{"formula": "CdZnSe2", "sg": "R3m", "case": "+1% biaxial strain in the (0001) plane", "experimental value": "unstrained CdZnSe2 (alloy, F-43m): band gap = 2.1 eV (experimental value quoted from Adachi's 2009 compilation)", "xc": "PBEsol+D3", "calculated Eg^dir [eV]": 0.580}
{"formula": "tetragonal hafnium germanate", "sg": "I-4m2, tetragonal", "case": "using the HfSnO4 cell parameters", "xc": "HSE", "calculated Eg^dir [eV]": 3.901}
{"formula": "trigonal KGeSb", "sg": "P3m1, trigonal", "xc": "WC", "remark": "doubtful: the gap is so narrow that the bands may be crossed or inverted", "calculated Eg^dir [eV]": 0.271}
{"formula": "tetragonal Al2TeSe4", "sg": "I4/m, tetragonal", "xc": "DD-r²SCANH", "calculated Eg^dir [eV]": 2.723}
{"formula": "monoclinic La4Te3SeS3", "sg": "C2, monoclinic", "xc": "HSE", "calculated Eg^dir [eV]": 2.594}
{"formula": "tetragonal Ga2CdSiAs4", "sg": "I-42m, tetragonal", "xc": "HSE", "calculated Eg^dir [eV]": 1.154, "direction-averaged hole mass mh (harmonic mean) [mₑ]": 0.152}
{"formula": "triclinic Nb2Cs2TeSSe4", "sg": "P1, triclinic", "xc": "r²SCAN", "remark": "doubtful: the gap is so narrow that the bands may be crossed or inverted", "calculated Eg^dir [eV]": 0.213}
{"formula": "tetragonal In2LiKSe4", "sg": "I-4, tetragonal", "xc": "PBEsol+D3", "calculated Eg^dir [eV]": 1.407}
{"formula": "kesterite-type CZTS", "case": "+3.6% biaxial strain parallel to (001), zero out-of-plane strain", "xc": "HISS", "calculated Eg^dir [eV]": 1.937, "strain energy [meV per atom]": 23.48, "direction-averaged in-plane stress σip (positive for tension) [GPa]": 4.803}
{"formula": "tetragonal AuLaBaO4", "sg": "I4mm, tetragonal", "xc": "HSE", "remark": "doubtful", "calculated Eg^dir [eV]": 1.029}
{"formula": "triclinic AlHg2CuTeS3", "sg": "P1, triclinic", "xc": "HISS+SOC", "calculated Eg^dir [eV]": 1.651, "direction-averaged hole mass mh (harmonic mean) [mₑ]": 0.345}
{"formula": "trigonal Al3P2As", "sg": "P3m1, trigonal", "xc": "HSE12", "calculated Eg^dir [eV]": 3.557}
{"formula": "orthorhombic CdMg2CaO4", "sg": "Cmmm, orthorhombic", "case": "+3% biaxial strain parallel to (001), zero out-of-plane strain", "xc": "DFT-LDA", "calculated Eg^dir [eV]": 2.475}
{"formula": "monoclinic AlGaIn3P5", "sg": "Cm, monoclinic", "case": "at a pressure of 4 GPa", "xc": "DD-RSH-CAM", "calculated Eg^dir [eV]": 2.311}
{"formula": "alpha-tin monosulfide", "sg": "Pnma, orthorhombic", "case": "at a pressure of 4.5 GPa", "experimental value": "SnS (orthorhombic, Pnma) at ambient pressure: smallest direct gap = 1.3 eV", "xc": "r²SCAN50", "calculated Eg^dir [eV]": 2.918}
{"formula": "cubic ordered Cd0.75Hg0.25S", "sg": "P-43m, cubic", "xc": "HSE", "calculated Eg^dir [eV]": 1.644}
{"formula": "Cs2PbCl2At2", "sg": "I4/mmm", "case": "-1% uniaxial strain along [110]", "xc": "MS2", "calculated Eg^dir [eV]": 2.404}
{"formula": "hexagonal lanthanum oxide", "sg": "P-3m1, trigonal", "case": "uniaxial strain ∥ [1-100]: +1.5%, transverse dimensions constant", "experimental value": "La2O3 (C-form, Ia-3): optical gap = 5.6 eV (film, onset of strong absorption, UV absorption edge)", "xc": "r²SCAN0", "calculated Eg^dir [eV]": 6.495, "strain energy [meV per atom]": 2.169, "uniaxial tensile stress (negative in compression) [GPa]": 3.228}
{"formula": "tetragonal Cu2BeI4", "sg": "I-42m, tetragonal", "xc": "DFT-LDA", "calculated Eg^dir [eV]": 2.326}
{"formula": "orthorhombic HfCu2BaS4", "sg": "I222, orthorhombic", "case": "+2.4% [100] uniaxial strain", "xc": "HSE", "calculated Eg^dir [eV]": 2.468}
{"formula": "ScNbO4", "sg": "Pnc2", "experimental value": "ScNbO4 (P2/c): optical gap = 4.8 eV (from a fit with excitons, not a Tauc plot, at room temperature, by diffuse reflectance, on a powder)", "xc": "MVS", "calculated Eg^dir [eV]": 4.028}
{"formula": "monoclinic AuAgSr2O4", "sg": "C2/m, monoclinic", "xc": "CAM-B3LYP", "calculated Eg^dir [eV]": 5.976, "Hill shear modulus [GPa]": 37.26, "Young's modulus E in the Hill approximation [GPa]": 98.41, "Poisson's ratio (Hill)": 0.320, "speed of sound (longitudinal, polycrystalline) [km/s]": 4.442, "transverse sound velocity vt of the polycrystalline aggregate [km/s]": 2.284}
{"formula": "monoclinic K2GeBr4", "sg": "C2/m, monoclinic", "case": "using the K2SnBr4 cell parameters", "xc": "r²SCANh", "calculated Eg^dir [eV]": 3.321}
{"formula": "cubic double perovskite strontium aluminum tantalate", "case": "at a pressure of 10 GPa", "xc": "r²SCAN", "calculated Eg^dir [eV]": 4.185}